| formula | symmetry | system | method | computed smallest direct gap [eV] | measured |
|---|---|---|---|---|---|
| ZrGeSi2O8 | I-4 | - | HSE06@PBE | 4.152 | - |
| wurtzite ZnO | P6_3mc | - | revPBE+D3(BJ) | 0.854 | band gap 3.35 eV (wurtzite, 300 K, direct) |
| WSe2 | - | nanosheet, +1% in-plane biaxial strain | rSCAN | 1.527 | - |
| NaBaLaTeO6 | F-43m | - | HSE06@PBE | 5.461 | - |
| Ga2AlP3 | Cc | +2.25% uniaxial strain along [001] | HSE06@PBE | 2.741 | - |
| Pb2SSe | R-3m | - | HSE06 | 0.952 | PbS0.5Se0.5 (alloy, Fm-3m): band gap 0.33 eV (300 K) |
| Sc3InAl2N6 | C2 | -2% uniaxial strain along [001] | PBE0 | 3.654 | - |
| SnSe2 | - | sheet | PBEsol | 1.049 | - |
| Ge3Si5 | Cm | uniaxial [100] strain of +0.75% | PBE0@PBE | 1.996 | - |
| HfWO5 | Pmm2 | (001) in-plane biaxial strain of -1% | PBEsol | 0.150 | - |
| BiSbTe3 | R3m | - | GLLB-SC | 0.327 | - |
| HfSiO4 | Cmmm | - | HSEsol | 3.391 | - |